According to mBEEF, Hg2BeSSe2 (Cmc2_1, orthorhombic) has an electron band mass of 0.11 m0.
According to SevenNet-l3i5+D3(BJ) (machine-learned potential), Sc2Sr2O5 (P4/mmm, tetragonal) has a C44 of 42.48 GPa and an isotropic Poisson ratio (VRH) of 0.371.
According to LAK, ZnPd2Y (Pmma, orthorhombic) has an average DOS within approximately ±0.2 eV of the Fermi level of 0.437 states/eV per atom.
According to GGA-PBEsol, PdLa4O7 (C2/m, monoclinic) (uniaxial strain ∥ [100]: -1.5%) has a volume of 15 A^3/atom. Experiment gives unstrained PdLa4O7 (C2/m) a volume of 15.51 Å³/atom (diffraction).
According to GGA-PBEsol, Al3N2P (Cmc2_1, orthorhombic) has a softest optical mode frequency at q = 0 (negative if unstable) of 165.9 cm-1.
At the HSE06+D3 level, B2S2O9 (C2) shows a calculated bandgap of 9.3 eV.
At the PET-OMAD-S (machine-learned potential) level, AsSe2 (R-3m, rhombohedral) (remark: doubtful: it includes the strain energy of another functional's geometry) shows an E_form of 0.0 eV/atom.
According to TPSS, VRh3 (Pm-3m) (+2.4% biaxial strain in the (111) plane) has an average DOS within approximately ±0.2 eV of the Fermi level of 0.631 states/eV per atom, a mean Fermi velocity ⟨v_F⟩ of 4.613 10⁵ m/s, a strain energy E_s of 27.52 meV atom⁻¹ and a half-trace of the in-plane stress tensor (compression negative) of 13.12 GPa.